Calculated properties

With PBE, we obtain for NbReS₂Se₂ in R3m ((0001) in-plane biaxial strain of +1%) (remark: doubtful: the average over energy may be far from the value at the Fermi level itself, and can even change the other way) an electronic DOS in a window of about ±0.2 eV centered on the Fermi energy of 0.666 states/eV per atom. With rev-vdW-DF2, we obtain for SrPd2As2 in I4/mmm an electronic DOS in a window of about ±0.2 eV centered on the Fermi energy of 0.408 states/eV per atom. Calculations on Ti₂WPtSi₄ in Pm with r2SCAN yield an electronic DOS in a window of about ±0.2 eV centered on the Fermi energy of 0.385 states/eV per atom. Calculations on ScNbS₄ in P2/m ((100) in-plane biaxial strain of +0.75%) with PBEsol yield an electronic DOS in a window of about ±0.2 eV centered on the Fermi energy of 0.134 states/eV per atom. When SrFeO2 (P4/mmm) is measured, the ordered moment is 3.6 μB (for Fe, at 10 K, by neutron diffraction, on a powder). With PBEsol, we obtain for SrFeO₂ in P4/mmm (cell parameters taken from CaFeO₂) an electronic DOS in a window of about ±0.2 eV centered on the Fermi energy of 0.433 states/eV per atom, an average vF of 3.586 10⁵ m/s, a DOS spin polarization near EF of -65.36 % and a maximum atom-resolved spin moment of 2.869 μB. Calculations on TiW2NbSi4 in Pmm2 (+1% uniaxial strain along [010]) with r2SCAN yield an electronic DOS in a window of about ±0.2 eV centered on the Fermi energy of 0.437 states/eV per atom, a ΔE vs. the undeformed cell of 1.053 meV per atom and a stress along the uniaxial loading direction (positive for tension) of 2.389 GPa. With PBEsol, we obtain for Au₃Ag₂In₂Bi₃ in C2/m (sheared by +3% between the [100] and [010] axes) (remark: doubtful: the k-mesh, or the interpolation on it, may be too coarse) an electronic DOS in a window of about ±0.2 eV centered on the Fermi energy of 0.422 states/eV per atom. With LDA, we obtain for TiInO₃ in R3c an electronic DOS in a window of about ±0.2 eV centered on the Fermi energy of 0.551 states/eV per atom. Calculations on Ni2Cu2CdGe in P-6m2 with revPBE yield an electronic DOS in a window of about ±0.2 eV centered on the Fermi energy of 0.519 states/eV per atom. Calculations on 1H-CaAlSi with PBE yield an electronic DOS in a window of about ±0.2 eV centered on the Fermi energy of 0.352 states/eV per atom and an average vF of 6.452 10⁵ m/s. Calculations on a 2D sheet of CuSnO₂ (biaxial in-plane strain ε = -0.75%) with PBE (remark: doubtful) yield an electronic DOS in a window of about ±0.2 eV centered on the Fermi energy of 0.238 states/eV per atom and a mean in-plane stress (σxx + σyy)/2 (negative in compression) of -0.853 N/m. With PBE, we obtain for MgCd₂CuS₄ in P3m1 an electronic DOS in a window of about ±0.2 eV centered on the Fermi energy of 0.417 states/eV per atom. With PBE, we obtain for half-Heusler IrMnSb in F4̄3m ((111) in-plane biaxial strain of +2.25%) an electronic DOS in a window of about ±0.2 eV centered on the Fermi energy of 0.601 states/eV per atom, an average vF of 4.171 10⁵ m/s, a DOS spin polarization near EF of 18.50 %, a maximum atom-resolved spin moment of 4.009 μB, a ΔE vs. the undeformed cell of 10.74 meV per atom and a mean in-plane stress σ∥ (positive = tensile) of 3.901 GPa. With r2SCAN, we obtain for RuPdGe₂ in Pmc2₁ an electronic DOS in a window of about ±0.2 eV centered on the Fermi energy of 0.141 states/eV per atom. Calculations on lead palladium oxide in Imma (+0.75% [001] uniaxial strain) with PBE (remark: doubtful) yield an electronic DOS in a window of about ±0.2 eV centered on the Fermi energy of 0.059 states/eV per atom. With PBE, we obtain for Zr₂CN in P4/mmm ((100) in-plane biaxial strain of -1.5%) an electronic DOS in a window of about ±0.2 eV centered on the Fermi energy of 0.249 states/eV per atom, an average vF of 8.100 10⁵ m/s, a ΔE vs. the undeformed cell of 9.521 meV per atom and a mean in-plane stress σ∥ (positive = tensile) of -8.081 GPa. Calculations on TiWN₂ in P6̄m2 ((0001) in-plane biaxial strain of +1%) with PBEsol (remark: doubtful: the average over energy may be far from the value at the Fermi level itself, and can even change the other way) yield an electronic DOS in a window of about ±0.2 eV centered on the Fermi energy of 0.487 states/eV per atom. With r2SCAN, we obtain for W3Mo4 in R3m an electronic DOS in a window of about ±0.2 eV centered on the Fermi energy of 0.495 states/eV per atom. With LDA, we obtain for Co₂GeSi in P4/mmm an electronic DOS in a window of about ±0.2 eV centered on the Fermi energy of 0.682 states/eV per atom, an average vF of 3.082 10⁵ m/s, a DOS spin polarization near EF of -1.32 % and a maximum atom-resolved spin moment of 0.350 μB. Calculations on SnSi4C3Ge2 in R3m (at 8 GPa) with PBE+SOC yield an electronic DOS in a window of about ±0.2 eV centered on the Fermi energy of 0.161 states/eV per atom. Calculations on LaAg2In in Fm-3m (+3% biaxial strain in the (110) plane) with LDA yield an electronic DOS in a window of about ±0.2 eV centered on the Fermi energy of 0.450 states/eV per atom and an average vF of 5.587 10⁵ m/s. Calculations on hexagonal FeSe in P63/mmc with MS2 yield an electronic DOS in a window of about ±0.2 eV centered on the Fermi energy of 0.993 states/eV per atom, a DOS spin polarization near EF of -37.78 % and a maximum atom-resolved spin moment of 2.306 μB. With LDA, we obtain for TaVRe in Imma (cell parameters taken from HfVRe) an electronic DOS in a window of about ±0.2 eV centered on the Fermi energy of 0.961 states/eV per atom. Calculations on In₄GaAs₂Bi₃ in I4̄m2 (cell parameters taken from In₄GaAs₂Sb₃) with r2SCAN (remark: doubtful) yield an electronic DOS in a window of about ±0.2 eV centered on the Fermi energy of 0.051 states/eV per atom.